Computed values

| formula | symmetry | system | theory | result | measured |
|---|---|---|---|---|---|
| KGaTe₂ | I4/mcm | - | r2SCAN+rVV10 | volume per atom 31.4 Å^3/atom | - |
| AgScO2 | P63/mmc | wavelength: 193 | HSE06 with independent particles | α_HSE06(193 nm) 56.15 per μm; ion-clamped IPA dielectric constant computed on HSE06 bands 4.52; constringence from HSE06 hybrid-functional bands 19.4 | - |
| bcc SF₆ | Im-3m | - | r2SCAN+rVV10 | volume per atom 13.2 Å^3/atom | SF6 (C2/m): volume 12.64 Å³/atom (diffraction) |
| 1T-SiTe2 | P-3m1 | - | G₀W₀@r2SCAN | inelastic lifetime τ of 2 eV electrons in the G0W0 approximation 3.3 fs; inelastic mean free path of electrons at 2 eV from one-shot GW 1.8 nm; inelastic mean free path of electrons at 5 eV from one-shot GW 1.5 nm; τ_h at 2 eV (G₀W₀) 2.6 fs; hot-hole inelastic mean free path λ_h at 2 eV from one-shot GW 1.9 nm | - |
| Ac₂Ge₂O₇ | P2₁/c | (10-1) face | DFT-r2SCAN | ionization potential 6.54 eV | - |
| ordered TaW₀.₅Mo₁.₅ | P4mm | - | DFT-r2SCAN | E_form -0.17 eV/atom | - |
| Y₂RuB₆ | Pbam | - | r2SCAN, quasi-harmonic to first order | direction-averaged linear expansion coefficient α_L(300 K) computed with the r2SCAN functional 6.0 ppm/°C; mean α_L (r²SCAN, 300–1000 K) 7.7 ppm/°C; thermodynamic Gruneisen parameter γ_th at T = 300 K from the r2SCAN meta-GGA 1.41; thermal pressure coefficient αK_T at 300 K calculated with r²SCAN 3.61 MPa/K | - |
| CuAg₂Ge₂Si₃P₆ | I-42m | - | DFT-HSE06 | calculated energy band gap 0.84 eV | - |
| RuN₃F₂ | P-1 | - | r2SCAN+rVV10 | highest Γ-point phonon frequency without LO–TO splitting 2253 cm-1; dS/dΩ of the strongest Raman line within 120–400 cm⁻¹ 217.7 10⁻⁹ per cm and steradian; fraction of the full spectrum's integrated Raman intensity due to the strongest line from 120 to 400 cm⁻¹ 8 %; Raman efficiency summed over all non-longitudinal modes between 120 and 400 cm⁻¹ 485.8 10⁻⁹ per cm and steradian | - |
| PdPtS₂ | I4₁22 | - | DFT-HSE06 | calculated energy band gap 1.27 eV | - |
| LaScPd₂Bi₂ | R3m | - | DFT-PBEsol | E_form -0.90 eV/atom | - |
| imiterite (Ag₂HgS₂) | P2₁/c | (10-1) face | DFT-r2SCAN | E_surf 0.32 J/m² | - |
| Cd₂SbI | I-42d | temperature: 300 | Boltzmann equation in PET-OMAD, on a structure that the potential relaxed and DFT didn't | MLIP-predicted mean relative line width of the phonon modes at 300 K from the Peierls-Boltzmann equation 8.70 % | - |
| CdGa₂GeAs₄ | Pmn2₁ | (230) face | r2SCAN+rVV10 | E_surf 0.68 J/m² | - |
| WO₃ | P2₁ | - | DFT-r2SCAN | magnetic moment per atom 0.00 μB per atom | - |
| LiN₃ | C2/m | - | r2SCAN, at 300 K with vibrations | mean atomic volume at T = 300 K (r²SCAN, lattice vibrations included) 11.27 Å^3/atom | - |